Calculated properties

tetragonal SrAs₄O₆Br₂ [I4/mmm, tetragonal] was studied in HSE06+D3(BJ) (remark: doubtful), where its calculated bandgap equals 0.54 eV.
Within r2SCAN meta-GGA, monoclinic Pb₂SiGe₂ [Cm, monoclinic] (remark: doubtful: the k-mesh, or the interpolation on it, may be too coarse) is found to have an average DOS within approximately ±0.2 eV of the Fermi level of 0.143 states/eV per atom.
Within PET-OMAD-S (machine-learned potential), tetragonal BaPdGa₆ [P4/mmm, tetragonal] ((001) plane strained biaxially by +2%, remaining dimensions unchanged) is found to have a total energy per atom referenced to zero strain of 6.801 meV/atom and an average in-plane stress (σxx + σyy)/2 (tensile > 0) of 2.631 GPa.
Measurements on unstrained ZnSe (F-43m) find a volume of 22.55 Å³/atom (diffraction). tetragonal ZnSe [P4₂/mnm, tetragonal] ((100) biaxial strain, ε = +0.75%) was studied in DFT (PBEsol), where its volume equals 23.7 A^3/atom.
Within HSE06+D3(BJ), In2Al2STe3 [P3m1] is found to have a calculated direct band gap of 1.187 eV.
Within rev-vdW-DF2, hexagonal HgO ((10-10) biaxial strain, ε = -1.5%) (remark: doubtful) is found to have an orientationally averaged effective hole mass (harmonic average) of 1.506 mₑ.
Within GAM, rhombohedral Mo₂GaC [R3m, rhombohedral] is found to have an average DOS within approximately ±0.2 eV of the Fermi level of 0.538 states/eV per atom and an avg. Fermi velocity vF of 4.536 10⁵ m/s.
monoclinic MgCdSn₄O₆ [Pm, monoclinic] was studied in r2SCAN+D3(BJ) (remark: doubtful: the gap is so narrow that the bands may be inverted), where its orientationally averaged effective hole mass (harmonic average) equals 1.273 mₑ.
Within PET-OMat-S (machine-learned potential), orthorhombic Co₆HfTiNbSi₆ [Fmm2, orthorhombic] is found to have an enthalpy of formation of -0.64 eV per atom.
Within HSE06 hybrid DFT, rhombohedral Ta₅CN₄ [R-3m, rhombohedral] (at a pressure of 6 GPa) is found to have an average DOS within approximately ±0.2 eV of the Fermi level of 0.318 states/eV per atom.
tetragonal Ti₇Cr [I4/mmm, tetragonal] was studied in r2SCAN+rVV10, where its average DOS within approximately ±0.2 eV of the Fermi level equals 1.724 states/eV per atom.
Within r2SCAN meta-GGA, MgSnP2O8 [C2/m] (+1% biaxial strain in the (010) plane, other dimensions held) is found to have a calculated bandgap of 3.71 eV.